Formula; Space group; Case; measured; Functional; Remark; Result
KBrF₆; #166; -; -; r²SCAN; -; mean atomic volume 15.9 Å³ per atom
C₈H₁₀ClNO; #2; -; -; rVV10; -; electron effective mass 3.00 m_0
Hf₂TaTe₆; #12; -; -; optB88-vdW; -; E_f -0.63 eV/atom
Sn₃S₂Se₄; #156; -; -; LDA; -; electron effective mass 0.33 m_0
CSe2; P42/mnm; -; -; LDA; doubtful: it relaxed to a cell whose proportions differ from the given one's by over 8%; computed bandgap energy 1.84 eV
HfSn2S5Se; Cm; -; -; vdW-DF-cx; doubtful; orientationally averaged effective hole mass (harmonic average) 0.371 m_0
V₂Sn; #139; (001)-plane biaxial strain: +4.5%; -; HSE06; -; computed bandgap energy 0.00 eV
TiIrO₃; #166; -; -; PBEsol; -; E_f -0.67 eV/atom
AuBi₃O₆; #10; -; -; HSE06; -; computed bandgap energy 2.30 eV
LaPtSi2; Cmcm; -; -; r²SCAN; -; mean atomic volume 19.6 Å³ per atom
Cs₂FeBrF₆; #139; -; -; LDA+U; -; mean atomic volume 18.3 Å³ per atom
zeta′-Au₅Sn; -; -; volume = 17.88 Å³/atom (diffraction); PBEsol; -; mean atomic volume 17.9 Å³ per atom
Pb₂ZrTiO₆; #25; (001)-plane biaxial strain: -1.5%; -; PBEsol; -; mean atomic volume 13.6 Å³ per atom
Al4GaNP4; Imm2; +2% uniaxial strain along [001], other dimensions held; -; HSE06@PBE; -; computed Eg (direct) 1.399 eV
Au2GaSe3; Cc; -; -; LDA; doubtful: it includes the strain energy of another functional's geometry; E_f -0.02 eV/atom
Pb4CdTe5; C2/m; -; -; r²SCAN; -; mean atomic volume 33.5 Å³ per atom
gaspéite (NiCO₃); -; under uniaxial strain of +2% in the [11̄00] direction; unstrained NiCO3 (R-3c): volume = 8.98 Å³/atom (diffraction); MACE-MPA-0 (machine-learned potential); not the ground state; mean atomic volume 9.3 Å³ per atom
C₁₂H₁₆NiO₂Se₈; #2; -; -; HSE06+D3(BJ); doubtful: it relaxed to a cell whose proportions differ from the given one's by over 8%; electron effective mass 2.36 m_0
As₄GeS₈; #216; at a pressure of 3 GPa; -; PBEsol; -; computed bandgap energy 0.55 eV
zinc-blende BeS; -; (111)-plane biaxial strain: +0.75%; -; SevenNet-0 (machine-learned potential); -; mean atomic volume 14.6 Å³ per atom
Ag5Mn2Sb; I4mm; -; -; HSE06; doubtful: it includes the strain energy of another functional's geometry; E_f 0.00 eV/atom
CrRu₂ZnN; #123; -; -; PBEsol+SOC; -; "density of electronic states g(E) within roughly 0.2 eV on either side of the Fermi level 0.626 states/eV per atom; max. atomic spin moment ms 2.134 μ_B; largest orbital moment magnitude on any atom 0.021 μ_B"
HfTiPd₂Ge₄; #99; at the lattice parameters of HfTiNi₂Ge₄; -; HSE06; -; bulk modulus B0 184 GPa
V₉O₁₇; #2; -; -; LAK; -; spin polarization near the Fermi level 99.90 %